Calculated properties

| Compound | Symmetry | Case | Method | Remark | Result | measured |
|---|---|---|---|---|---|---|
| Rb3MnO4 | I-42m | at 1 GPa | PBEsol+U | - | largest on-site spin moment 1.916 μ_B | - |
| RhGa2 | P4/mmm | on the lattice of CoGa2 | HSE | - | D(E) averaged from about 0.2 eV below to about 0.2 eV above EF 0.289 states/eV per atom; ⟨vF⟩ 10.78 10⁵ m/s | - |
| Cd5Li4 | I4/mmm | - | GGA-PBEsol | doubtful | D(E) averaged from about 0.2 eV below to about 0.2 eV above EF 0.291 states/eV per atom | - |
| Sc4IrCoFe2 | R-3m | - | MACE-MPA-0 (machine-learned potential) | - | bulk modulus 126 GPa | - |
| Mg3Hg2S5 | I-4m2 | - | PET-MAD-S 1.6 (machine-learned potential) | - | elastic stiffness coefficient c44 26.91 GPa; Hill-averaged Poisson ratio 0.358; isotropic aggregate VP 4.280 km/s; transverse wave speed cT in a polycrystalline solid 2.010 km/s; θD from elastic constants 233.4 K | - |
| HfZrO4 | I4_1/a | +1% biaxial strain in the (001) plane, other dimensions held | HSE06@PBE | - | calculated minimum direct energy gap 6.240 eV | - |
| Sr2CuMn3P4 | P-4m2 | - | PET-OMat-S (machine-learned potential) | - | V/N 18 A^3/atom | - |
| UAuSb2 | P4/nmm | - | HSEsol | - | D(E) averaged from about 0.4 eV below to about 0.4 eV above EF 0.454 states/eV per atom; largest on-site spin moment 2.246 μ_B | - |
| ScInGaTiO6 | R3 | on the lattice of ScInGaCrO6 | r²SCAN | - | net spin moment 0.1 μB per atom | - |
| Mg2LaTaO6 | R-3 | - | GGA-PBEsol | doubtful: two programs disagree under PBEsol | conduction-band effective mass 1.12 m₀ | - |
| Zr6CuSn | Pm-3 | - | r²SCAN-L | - | D(E) averaged from about 0.2 eV below to about 0.2 eV above EF 0.735 states/eV per atom | - |
| In2S2Se | R-3m | - | HSE06+D3 | - | V/N 24 A^3/atom | - |
| Sr3HfGeO7 | I4mm | - | MACE-MPA-0+D3(BJ) (machine-learned potential) | without LO-TO splitting | highest Γ-point phonon frequency 716 cm^-1 | - |
| Ag2HgGeO4 | Ama2 | - | vdW-DF-cx | doubtful: it includes the strain energy of another functional's geometry | energy relative to the ordered Fmm2 structure 2.734 meV/atom | - |
| Y2Hf3N4 | P-3m1 | - | r²SCAN | - | E_f -1.8 eV atom⁻¹ | - |
| C14H8Se2 | P2_1/c | - | GW (G0W0 from PBE) | - | calculated minimum direct energy gap 4.194 eV | - |
| Si | Ia-3 | +3.6% uniaxial strain along [001] | PET-MAD-S 1.6 (machine-learned potential) | - | V/N 19 A^3/atom | unstrained Si (Ia-3): volume 18.26 Å³/atom (diffraction) |
| Nb3VAs4Te4 | C2 | - | PBEsol+DMFT | - | largest lasting magnetic moment of any d shell in the paramagnetic regime 1.902 μ_B; largest instantaneous d-shell magnetic moment 2.500 μ_B | - |
| NaAlSi | P4/nmm | +1% biaxial strain in the (001) plane | GGA-PBEsol | - | lowest optical-branch frequency at the BZ center (negative for an imaginary mode) 104.1 cm^-1 | - |
| SrSnS2 | Pmc2_1 | - | PET-OMAD-S (machine-learned potential) | - | θD from elastic constants 246.2 K | - |
| post-aragonite CaCO3 | Pmmn | - | LAK | - | hole eff. mass (directional harmonic avg.) 1.441 m₀ | - |
| YGa3 | Pm-3m | -3% biaxial strain in the (001) plane, other dimensions held | GGA-PBEsol | doubtful | ⟨vF⟩ 7.203 10⁵ m/s | - |
| Fe5Al3 | Cmmm | +1.5% uniaxial strain along [001], other dimensions held | PET-OMat-S (machine-learned potential) | - | energy difference ΔE with respect to the unstrained lattice 2.154 meV/atom; σ_uniaxial (tensile > 0) 3.887 GPa | - |
| Fe2Ni9As | P4/mmm | at 5 GPa | optPBE-vdW | - | V/N 11 A^3/atom | - |